Calculated properties

HSEsol gives K24AgBi7Cl48 (P-1) a calculated band gap E<sub>g</sub> of 1.2 eV. DFT (r2SCAN) predicts that NiP<sub>2</sub> (Pbca, #61) has an enthalpy of formation of -0.4 eV atom⁻¹. Experiment gives NiP2 (C2/c) a formation enthalpy of -129 kJ/mol (powder, thermochemical tables). r²SCAN+rVV10 gives Ca<sub>6</sub>Sn<sub>13</sub>Te<sub>20</sub> (P4/mmm, #123) a shear modulus G of 20 GPa and a modulus of elasticity in tension of 52 GPa. DFT (r2SCAN) gives the (31-1) surface of GaSi4C4N (C2) (remark: may be polar) an E<sub>surf</sub> of 2.9 J m⁻². DFT-PBEsol gives the (110) surface of Ni9As8 (Fm-3m) (no spin) an E<sub>surf</sub> of 1.1 J m⁻². DFT (r2SCAN) gives Hf<sub>5</sub>LaN<sub>24</sub>Sc<sub>18</sub> (I4/mmm, #139) an average volume per atom of 12 Å^3/atom. r²SCAN+D4 gives Te<sub>3</sub>Zr (C2/m, #12) an average volume per atom of 29 Å^3/atom. In experiments on Te3Zr (P21/m), the volume is 28.95 Å³/atom (293 K, diffraction). DFT (r2SCAN) gives Co<sub>4</sub>Ge<sub>6</sub>Mn (I-42m, #121) (remark: the magnetic order is undecided) a magnetic moment per atom of 0.5 μB per atom. DFT (r2SCAN) predicts that CMo<sub>2</sub>S<sub>2</sub> (Cmcm, #63) has an enthalpy of formation of -0.2 eV atom⁻¹. DFT (r2SCAN) predicts that Cr<sub>12</sub>CsNb<sub>16</sub>Si<sub>6</sub>Te<sub>2</sub>V<sub>9</sub> (P-6m2, #187) has a density ρ of 7.02 g/cm³, a decomposition energy (negative if stable) of 134 meV/atom, a cohesive energy of 5.02 eV atom⁻¹ and a density of states at the Fermi level of 0.43 per eV per atom. DFT (r2SCAN) gives NiP<sub>2</sub>W (Pmn2<sub>1</sub>, #31) a compression modulus of 163 GPa. DFT (r2SCAN) predicts that GeN<sub>4</sub>Si<sub>2</sub> (R-3, #148) has a magnetic moment per atom of 0.0 μB per atom.